DFT results

Compound & Symmetry & Case & Functional & Remark & Result & experiment \\
\hline
BaPbO$_{3}$ & Imma & -1.5% [100] uniaxial strain & HSE06@PBE & - & theoretical band-gap energy 0.50 eV & - \\
La$_{2}$Se$_{3}$ & R$\bar{3}$m & - & PBE+D3(BJ) & - & mass per unit volume 5.359 g cm⁻³; mean nearest-neighbor separation 2.934 Å; lattice parameter a 4.421 Å; lattice parameter c 28.27 Å; ⟨d⟩ from the La site to its 6 NNs 3.026 Å & La2Se3 (I-43d): density 6.32 g/cm³ \\
Sc$_{3}$In$_{2}$AlN$_{6}$ & C2/m & (001)-plane biaxial strain: -1.6% & DFT-PBEsol & - & largest N–ligand distance in the first coordination shell 2.341 Å; ε$_{⊥}$ (normal to the (001) plane) 1.186 % & - \\
NaMgGa8 & C2/m & - & DFT-PBEsol & - & heat of formation -0.09 eV atom⁻¹ & - \\
InAlO$_{3}$ & R3 & - & DFT-PBEsol & doubtful: it includes the strain energy of another functional's geometry & heat of formation -2.28 eV atom⁻¹ & - \\
Pb2SbVO6 & Amm2 & +2% uniaxial strain along [010] & DFT-PBEsol & - & volume per atom 13.0 Å^3/atom & - \\
BN & P-6m2 & - & HSE06@PBE & - & theoretical band-gap energy 5.66 eV & optical gap 6.04 eV (deep-UV cryogenic micro-photoluminescence of the exciton) \\
CdHgSe$_{2}$ & P$\bar{4}$m2 & - & DFT-PBE & - & bulk modulus B 44 GPa & - \\
TiVCSi & R3m & - & AM05 & - & density of states N(E) averaged over approximately E$_{F}$ ± 0.2 eV 0.810 states/eV per atom; ⟨v$_{F}$⟩ 2.773 10⁵ m/s & - \\
alpha-Si$_{3}$N$_{4}$ & - & (10$\bar{1}$0)-plane biaxial strain: -2.4% & HSE06@PBE & - & theoretical lowest direct bandgap 5.882 eV & unstrained Si3N4 (P31c): optical gap 5.6 eV (powder, diffuse reflectance edge) \\
GeC & P3m1 & -4.5% biaxial strain in the (0001) plane & GFN1-xTB (tight binding) & - & theoretical lowest direct bandgap 3.111 eV & - \\
InGa$_{3}$O$_{6}$ & Cm & -2% [100] uniaxial strain & PET-OMat-S+D3(BJ) (machine-learned potential) & - & volume per atom 11.6 Å^3/atom & - \\
InSc$_{2}$AlO$_{6}$ & R3 & - & DFT-PBEsol & - & conduction-band effective mass 0.46 m₀ & - \\
Bi$_{5}$Sb$_{3}$ & R3m & -1.6% [11$\bar{2}$0] uniaxial strain & PET-OMAD-S (machine-learned potential) & - & strain energy E$_{s}$ 1.274 meV/atom; uniaxial tensile stress (negative in compression) -0.734 GPa & - \\
In$_{2}$AlN$_{3}$ & P$\bar{3}$m1 & - & DFT-PBEsol & - & volume per atom 11.1 Å^3/atom & - \\
BiNiO$_{3}$ & R3c & (0001)-plane biaxial strain: -1% & DFT (LDA) & - & theoretical band-gap energy 0.00 eV & unstrained BiNiO3 (triclinic distorted perovskite, P-1): band gap 1.1 eV (powder, soft X-ray emission and absorption) \\
Co$_{3}$NiSi$_{8}$ & Pmmm & +4.5% [100] uniaxial strain & DFT-PBE & - & largest Ni–ligand distance in the first coordination shell 2.369 Å; mean transverse strain ε$_{trans}$ -1.172 % & - \\
SnSiO$_{4}$ & C2 & at 1.5 GPa & PBEsol+D3(BJ) & doubtful & directional harmonic mean hole mass ⟨1/m$_{h}$*⟩⁻¹ 5.781 m₀ & - \\
cubic SrRuO$_{3}$ & Pm$\bar{3}$m & - & optB88-vdW & - & density of states N(E) averaged over approximately E$_{F}$ ± 0.2 eV 0.548 states/eV per atom; near-E$_{F}$ spin polarization 3.04 %; maximum atom-resolved spin moment 1.072 μB & SrRuO3 (Pnma): ordered moment 1.4 μB (for Ru, at a low temperature, by neutron diffraction, on a powder) \\
Ga$_{2}$O$_{3}$ & Ia$\bar{3}$ & at 10 GPa & mBJ & - & theoretical lowest direct bandgap 4.808 eV & Ga2O3 (β, C2/m) at ambient pressure: smallest direct gap 4.9 eV (ARPES) \\
Pt$_{3}$NiGe$_{2}$Si$_{2}$ & Pm & (010)-plane biaxial strain: +0.8% & SevenNet-0 (machine-learned potential) & - & volume per atom 15.4 Å^3/atom & - \\
Rh5CoNiB3 & Cm & - & DFT-PBE & - & magnetic moment 0.22 μB/atom & - \\
eta-AuSn4 & Ccce & -2.25% biaxial strain in the (001) plane, other dimensions held & DFT-PBEsol & doubtful & strain energy E$_{s}$ 13.23 meV/atom & - \\
MnHgSe$_{2}$ & Cm & - & r²SCAN+rVV10 & - & theoretical band-gap energy 0.44 eV & - \\